First-principles data

crystal; symmetry; case; theory; remark; result; measured
La2RhSe (11-20); R-3m; thickness t = 8.2 Å; r2SCAN+SOC; doubtful: it includes the strain energy of another functional's geometry; E_surf 0.96 J m-2; -
SrAuBi; P6_3mc; -; PET-OMat-S (machine-learned potential); -; average volume per atom 30.2 Å^3/atom; SrAuBi (P63/mmc): volume 28.80 Å³/atom (diffraction)
Ti2CF2 MXene; -; -; r2SCAN+D3(BJ); -; average volume per atom 11.0 Å^3/atom; -
CaScHf2N4; Imma; -; PET-MAD-S 1.6 (machine-learned potential); -; formation energy -1.95 eV atom⁻¹; -